Simulation summary

RS-DDH gives Re substituting for V in tetragonal scheelite BiVO4 (I41/a) (1 in 4) a computed largest E_g near the Fermi energy of 1.673 eV and a computed gap between the highest occupied and lowest unoccupied levels of 0.000 eV.
In the lab, In0.75Ga0.25P (P63mc) shows a band gap of 1.6 eV (nanostructure, 10 K, photoluminescence assigned to band-to-band emission). HLE17 gives In3GaP4 (I212121) a computed largest E_g near the Fermi energy of 1.124 eV and a computed gap between the highest occupied and lowest unoccupied levels of 1.124 eV.
AM05 gives Ga replacing B (Ga_{B}) in tetragonal sodium tetrahydridoborate (P42/nmc) (1 in 8) a computed largest E_g near the Fermi energy of 5.545 eV and a computed gap between the highest occupied and lowest unoccupied levels of 5.545 eV.
DD-RSH-CAM predicts that Ca4N2Se (Cmcm) has a computed largest E_g near the Fermi energy of 1.930 eV and a computed gap between the highest occupied and lowest unoccupied levels of 1.930 eV.
LDA predicts that As replacing O (As_{O}) (6-fold site) in Ba3SrNb2O9 (P-3m1) (1 in 18) (remark: doubtful) has a computed largest E_g near the Fermi energy of 0.357 eV.
DD-r²SCANH predicts that H replacing O (H_{O}) (next to 4 Al) in CaTi2O4-type magnesium aluminium oxide (1 in 40) has a computed largest E_g near the Fermi energy of 5.324 eV, a computed gap between the highest occupied and lowest unoccupied levels of 3.835 eV, a M_tot per cell of 1 Bohr magnetons and a maximum atom-resolved spin moment of 0.086 Bohr magnetons.
HISS+SOC gives S replacing O (S_{O}) in Ca2LaBiO6 (R-3) (16.7% S) a computed largest E_g near the Fermi energy of 3.146 eV and a computed gap between the highest occupied and lowest unoccupied levels of 3.146 eV.
DD-RSH-CAM predicts that Ca substituting for Ag in AgNCO (P21/m) (1 in 8) has a computed largest E_g near the Fermi energy of 2.335 eV, a computed gap between the highest occupied and lowest unoccupied levels of 2.050 eV, a M_tot per cell of 1 Bohr magnetons and a maximum atom-resolved spin moment of 0.292 Bohr magnetons.
DD-r²SCANH predicts that hafnium iodide (HfI4) (P-1) has a computed largest E_g near the Fermi energy of 3.684 eV and a computed gap between the highest occupied and lowest unoccupied levels of 3.684 eV.
HSEsol gives In3Al3PSb5 (P3m1) a computed largest E_g near the Fermi energy of 0.217 eV and a computed gap between the highest occupied and lowest unoccupied levels of 0.217 eV.
In experiments on undoped MoTe2 (2H, P63/mmc), the band gap is 0.88 eV (300 K, infrared measurement at ambient conditions). SCAN+rVV10 predicts that vanadium replacing Mo in 2H-molybdenum(IV) telluride (P63/mmc) (1 in 8) has a computed largest E_g near the Fermi energy of 0.537 eV and a computed gap between the highest occupied and lowest unoccupied levels of 0.000 eV.
rVV10 predicts that Pd replacing S (Pd_{S}) (site 8 of 8) in AsS2 (P21) (1 in 16) has a computed largest E_g near the Fermi energy of 0.938 eV and a computed gap between the highest occupied and lowest unoccupied levels of 0.938 eV.
B1WC predicts that monoclinic lanthanum orthotantalate has a computed largest E_g near the Fermi energy of 4.843 eV and a computed gap between the highest occupied and lowest unoccupied levels of 4.843 eV.
In experiments on BaSnO3 (Pm-3m), the band gap is 3.17 eV (cubic perovskite, single crystal, 5 K, optical absorption). DSH gives cubic BaSnO3 (Pm-3m) a computed largest E_g near the Fermi energy of 3.760 eV and a computed gap between the highest occupied and lowest unoccupied levels of 3.760 eV.
DSH predicts that ilmenite-type zinc metasilicate (R-3) has a computed largest E_g near the Fermi energy of 7.492 eV and a computed gap between the highest occupied and lowest unoccupied levels of 7.492 eV.
HSE06 gives a neutral Te monovacancy (V_{Te}) (site 2 of 2) in Ge4SeTe3 (Pm) (32-atom cell) a computed largest E_g near the Fermi energy of 0.497 eV and a computed gap between the highest occupied and lowest unoccupied levels of 0.497 eV.